* La2Y2In2O in I4/mmm, using the La2Sc2In2O cell parameters: HSE06 calculated band gap 0.00 eV
* Ti3Cr3C4 in P3m1: mBEEF density of states within about 0.2 eV of the Fermi level 0.400 states/eV per atom, spin polarisation near the Fermi level 38.34 %, largest spin moment on one atom 2.298 μB
* CuBeSe2 in I-42d, under uniaxial strain of +0.5% in the [110] direction: PBEsol+DMFT calculated band gap 0.00 eV
* Ca2BiTaO6 in Fm-3m: PBEsol (remark: without LO-TO splitting) highest zone-center phonon frequency 855 cm⁻¹
* SnPtSe4 in C2/m: SCAN+rVV10 volume 23.8 Å³ per atom
* La6BiSe8 in Fm-3m: PET-OMat-S (machine-learned potential) bulk modulus 51 GPa
* MgZnC in P4222: vdW-DF3-opt1 mean electron effective mass 0.08 electron masses
* Ti4W5 in I4/mmm, under uniaxial strain of +3.6% in the [100] direction: r2SCAN-L calculated band gap 0.00 eV
* C10H6B2F4N4 in C2/m, at p = 4 GPa: HSE06+D3(BJ) calculated smallest direct gap 4.909 eV
* chalcopyrite cadmium tin diarsenide, (110) biaxial strain, ε = +0.75%: PBEsol reflectance at 589 nm 38.13 %, refractive index at 589 nm 3.337, extinction coefficient at 589 nm 1.663, refractive index at 193 nm 1.028, extinction coefficient at 193 nm 2.283 [experiment: unstrained CdSnAs2 (I-42d): refractive index = 3.7 (experimental value quoted from a compilation)]
* UAs2 (uranium diarsenide) in Pnma, (100) biaxial strain, ε = +2.4%: HSE06 calculated band gap 0.00 eV [experiment: unstrained UAs2 (P4/nmm): band gap = 0 eV (a metal, no gap)]
* CaSiF6 (calcium fluosilicate) in R-3: SevenNet-l3i5+D3(BJ) (machine-learned potential) volume 13.5 Å³ per atom
* TiPt9Cu2 in P4/mmm: BEEF-vdW density of states within about 0.4 eV of the Fermi level 0.890 states/eV per atom
* Mo2FePt9 in P4/mmm: HSE06 net magnetic moment 0.71 μB per atom
* NbMnNiAl in F-43m, using the NbMnIrAl cell parameters: PBEsol density of states within about 0.2 eV of the Fermi level 0.875 states/eV per atom, mean Fermi velocity 2.629 10⁵ m/s, shear modulus (Hill average) 52.85 GPa, Young's modulus (Hill average) 142.2 GPa, elastic constant C11 188.4 GPa, elastic constant C12 134.8 GPa
* VSe (vanadium(II) selenide) in Cmcm: WC largest spin moment on one atom 2.015 μB
* Ge3Si2C in P3m1, at 6 GPa: r²SCAN density of states within about 0.4 eV of the Fermi level 0.116 states/eV per atom
* CaNi4Sb2 in R-3m: HISS volume 16.9 Å³ per atom
* TiReS3Se in R3m: r2SCAN+D3(BJ) net magnetic moment 0.12 μB per atom
* CuC4P3 in Ima2: rev-vdW-DF2 volume 17.8 Å³ per atom
* LaFeSi3 in I4mm, under uniaxial strain of -3% in the [110] direction: optB88-vdW density of states within about 0.2 eV of the Fermi level 0.459 states/eV per atom
* SrSiO3 (strontium metasilicate) in Pm-3m: WC volume 9.8 Å³ per atom [experiment: SrSiO3 (C2/c): volume = 14.87 Å³/atom (293 K, diffraction)]
* Ba2GeTe3 in P-3m1: mBEEF volume 38.4 Å³ per atom
* Sr3Al3Si2SbO14 in P321, (0001) biaxial strain, ε = -1.5%: HSE06 strain normal to the (0001) plane 1.087 %